Calculated properties

- CrB3 (space group R-3m): DFT-r2SCAN ΔHf -0.19 eV per atom
- CGeSi3 (space group #44): DFT-r2SCAN ΔHf 0.16 eV per atom
- La6IrO12 (space group R-3): revPBE0 (remark: doubtful: the run may have ended in a false, metastable or unconverged electronic or spin state) largest on-site spin moment 0.591 μ_B, median photon energy hν for optical transitions 8.600 eV
- ditungsten boride (space group #140), -0.75% uniaxial strain along [001]: TPSS calculated band-gap energy 0.00 eV [experiment: unstrained W2B (I4/mcm): band gap = 0 eV (a metal, no gap)]
- Cu3Se2 (space group #155): optB86b-vdW average volume per atom 16.8 Å³/atom [experiment: Cu3Se2 (P-421m): volume = 17.56 Å³/atom (diffraction)]
- α-titanium (space group #194), +1% biaxial strain in the (11-20) plane, other dimensions held: GFN1-xTB (tight binding) energy relative to the unstrained structure 5.829 meV atom⁻¹, mean biaxial stress (tension positive) 3.266 GPa
- VNbO4 (space group #35), spins parallel: DFT-r2SCAN (remark: doubtful: the cell isn't fully relaxed) average DOS within approximately ±0.4 eV of the Fermi level 0.384 states/eV per atom, spin polarisation near the Fermi level 94.71 %, largest on-site spin moment 1.775 μ_B
- C2N2Se (space group #61): r2SCAN+D3(BJ) density ρ 2.394 g/cm³, mean nearest-neighbor separation 1.295 Å, unit-cell parameter a 6.714 Å, lattice parameter b 12.70 Å, length of lattice vector c 8.528 Å, ⟨d⟩ from the Se site to its 2 NNs 1.852 Å [experiment: a = 6.847, b = 12.815, c = 8.632 Å (200 K, diffraction, on the paper's own axes)]
- B7N3P3As (space group #44), +0.8% uniaxial strain along [001]: DFT-HSE06 calculated minimum direct band gap 1.219 eV
- TiPdGe (space group P-62m), +1.6% uniaxial strain along [0001]: optB88-vdW average DOS within approximately ±0.2 eV of the Fermi level 0.584 states/eV per atom
- TaVMoGa4 (space group I-4m2): PET-OMAD-S (machine-learned potential) elastic stiffness c44 75.86 GPa, Poisson's ratio νH in the Hill approximation 0.271, aggregate compressional wave velocity VP 5.292 km/s, S-wave velocity of the polycrystalline material 2.966 km/s, Debye temperature derived from elastic moduli 399.8 K
- Ga5N3P2 (space group #160), -1.5% biaxial strain in the (0001) plane: DFT-PBEsol average volume per atom 14.2 Å³/atom
- LaCuGe (space group #187), +1.5% biaxial strain in the (0001) plane, other dimensions held: vdW-DF3-opt1 (remark: without LO-TO splitting) highest Γ-point phonon frequency 205 cm-1
- In3Al2As2Sb3 (space group #160): rMS-RPBEl ΔHf -0.19 eV per atom
- CsScMnCl6 (space group #149): DFT-PBEsol calculated band-gap energy 2.16 eV
- Pd2Pt7AuAg (space group #8), +0.5% biaxial strain in the (010) plane: WC average DOS within approximately ±0.4 eV of the Fermi level 1.319 states/eV per atom